When ordered InAs0.75Sb0.25 (R3m) is calculated with DFT-r2SCAN (remark: without LO-TO splitting), the highest Γ-point phonon frequency is 219 1/cm.
When ordered Si0.5Ge0.5O2 (P1) (under biaxial strain of +1% in the (100) plane, other dimensions fixed) is calculated with DFT-PBEsol (remark: without LO-TO splitting), the highest Γ-point phonon frequency is 1086 1/cm.
We ran DFT-PBEsol on Ag2CdGeSeSTe2 (Cm) (remark: without LO-TO splitting) and found that its highest Γ-point phonon frequency is 315 1/cm.
When Tl3Ga3S3Te2Se (P31m) is calculated with SevenNet-0+D3(BJ) (machine-learned potential) (remark: without LO-TO splitting), the highest Γ-point phonon frequency is 237 1/cm.
We ran SevenNet-l3i5+D3(BJ) (machine-learned potential) on ordered In0.8Ga0.2P0.4Sb0.6 (R3m) ((0001) plane strained biaxially by -2%) (remark: without LO-TO splitting) and found that its highest Γ-point phonon frequency is 362 1/cm.
We ran DFT-r2SCAN on RbInS2 (I-4m2) (remark: without LO-TO splitting) and found that its highest Γ-point phonon frequency is 295 1/cm.
We ran DFT-PBEsol on ordered SnS0.25Se0.75 (R-3m) (under uniaxial strain of -3.6% in the [1-100] direction, other dimensions fixed) (remark: without LO-TO splitting) and found that its highest Γ-point phonon frequency is 214 1/cm.
We ran MACE-MPA-0 (machine-learned potential) on IrNiCu (P3m1) (constrained to the CoNiCu lattice) (remark: without LO-TO splitting) and found that its highest Γ-point phonon frequency is 315 1/cm.
When Zr4AlC2As (P-6m2) is calculated with PET-OMAD-S (machine-learned potential) (remark: without LO-TO splitting), the highest Γ-point phonon frequency is 549 1/cm.
When ordered In0.75Al0.25As0.75Sb0.25 (Pmm2) is calculated with DFT-r2SCAN (remark: without LO-TO splitting), the highest Γ-point phonon frequency is 336 1/cm.
We ran PET-OMat-S (machine-learned potential) on Pb2SnSTe2 (P3m1) ((0001) plane strained biaxially by +1.6%) (remark: without LO-TO splitting) and found that its highest Γ-point phonon frequency is 165 1/cm.
When PdV2O6 (C2/m) is calculated with DFT-PBEsol (remark: without LO-TO splitting), the highest Γ-point phonon frequency is 982 1/cm.
We ran PET-OMat-S (machine-learned potential) on V6Mo3MnCr2 (Cmmm) (-1.2% [010] uniaxial strain) (remark: without LO-TO splitting) and found that its highest Γ-point phonon frequency is 314 1/cm.
We ran DFT-HSE06 on BeZn2STe2 (P6_3mc) ((11-20) plane strained biaxially by -3%) (remark: without LO-TO splitting) and found that its highest Γ-point phonon frequency is 616 1/cm.
When MgCa4O5 (I4/m) is calculated with DFT-r2SCAN (remark: without LO-TO splitting), the highest Γ-point phonon frequency is 458 1/cm.
When BClBrI (P2_1/m) (at 2 GPa) is calculated with PET-OMat-S+D3(BJ) (machine-learned potential) (remark: without LO-TO splitting), the highest Γ-point phonon frequency is 877 1/cm.
When BaPdBi2O6 (R3) is calculated with DFT-r2SCAN (remark: without LO-TO splitting), the highest Γ-point phonon frequency is 640 1/cm.
When Au2N2C2SO (Pm) (under biaxial strain of +3% in the (001) plane, other dimensions fixed) is calculated with HSE06+D3 (remark: without LO-TO splitting), the highest Γ-point phonon frequency is 2320 1/cm.
When LaCuS2 (P3m1) (at 1 GPa) is calculated with DFT-PBEsol (remark: without LO-TO splitting), the highest Γ-point phonon frequency is 333 1/cm.
When ordered Cs0.5Li2.5Bi (P3m1) is calculated with PBEsol+D3(BJ) (remark: without LO-TO splitting), the highest Γ-point phonon frequency is 458 1/cm.
When Pb3Hf2O7 (I4/mmm) (constrained to the Ba3Hf2O7 lattice) is calculated with revPBE0 (remark: without LO-TO splitting), the highest Γ-point phonon frequency is 619 1/cm.
When ordered LaTa0.5Nb0.5Se4 (C2) (constrained to the Lu2TaNbSe8 lattice) is calculated with DFT-PBEsol (remark: without LO-TO splitting), the highest Γ-point phonon frequency is 291 1/cm.
As measured, unstrained Si (4-layer polytype, P63/mmc) has a highest zone-centre phonon of 516 cm⁻¹ (powder, Raman at room temperature). We ran PET-OMAD-S (machine-learned potential) on hexagonal diamond silicon (P6_3/mmc) ((11-20) plane strained biaxially by +1%) (remark: without LO-TO splitting) and found that its highest Γ-point phonon frequency is 494 1/cm.
We ran r2SCAN+D3(BJ) on ordered Cd0.25Hg0.75O (Pm) ((010) plane strained biaxially by +2%) (remark: without LO-TO splitting) and found that its highest Γ-point phonon frequency is 570 1/cm.
When In2S2Se (Cc) is calculated with DFT-PBEsol (remark: without LO-TO splitting), the highest Γ-point phonon frequency is 342 1/cm.
We ran DFT-r2SCAN on PtRhB2 (I-4m2) (at 4.5 GPa) (remark: without LO-TO splitting) and found that its highest Γ-point phonon frequency is 841 1/cm.
We ran PET-OMat-S (machine-learned potential) on LiBaAgVSe4 (I-4) (remark: without LO-TO splitting) and found that its highest Γ-point phonon frequency is 316 1/cm.
When NaBeSb (P-6m2) is calculated with DFT (LDA) (remark: without LO-TO splitting), the highest Γ-point phonon frequency is 542 1/cm.
We ran GFN1-xTB (tight binding) on rock-salt TiC (Fm-3m) (-0.75% uniaxial strain along [001]) (remark: without LO-TO splitting) and found that its highest Γ-point phonon frequency is 404 1/cm.
We ran PET-OMat-S (machine-learned potential) on In3Ga4PAs6 (Cm) (remark: without LO-TO splitting) and found that its highest Γ-point phonon frequency is 321 1/cm.
When NaAgSe (P6_3/mmc) is calculated with PET-MAD-S 1.6 (machine-learned potential) (remark: without LO-TO splitting), the highest Γ-point phonon frequency is 181 1/cm.
We ran DFT-PBEsol on Hf3VN4 (Pmmm) (remark: without LO-TO splitting) and found that its highest Γ-point phonon frequency is 594 1/cm.